Within SevenNet-0 (machine-learned potential), BaLaTe₂ (R3̄m) (biaxially strained by -1% in the (0001) plane) (remark: without LO-TO splitting) is found to have an ω_max(Γ) of 103 cm^-1.
H₂Pb₂SOI₂ (Cm) was studied in DSH, where its computed band gap equals 3.1 eV.
Sc₆AlN₇ (I4/mmm) was studied in r²SCAN, where its mh* (harmonic average over directions) equals 0.352 mₑ.
MnRu₄Ga₃ (R3̄m) was studied in SCAN+rVV10 (remark: not the ground state), where its magnetic moment equals 0.3 μB/atom.
Within BEEF-vdW, TiRu₂IrAl₂ (Cmmm) is found to have a V/N of 14 Å³/atom.
Within vdW-DF2, RbLiBr2 (Immm) is found to have a V/N of 33 Å³/atom. Measurements on RbLiBr2 (Cmcm) find a volume of 31.56 Å³/atom (diffraction).
Ru₂CuAl (P4/mmm) was studied in PBEsol, where its bulk elastic modulus equals 234 GPa.
CaLaAgCu (F-43m) was studied in PBEsol, where its mean density of states in a window of roughly ±0.2 eV centred on EF equals 0.733 states/eV per atom, its mean Fermi velocity ⟨vF⟩ equals 4.269 10⁵ m/s, its Hill-averaged shear modulus GH equals 22.68 GPa, its Hill Young's modulus EH equals 59.66 GPa, its C11 equals 78.90 GPa and its C12 equals 41.16 GPa.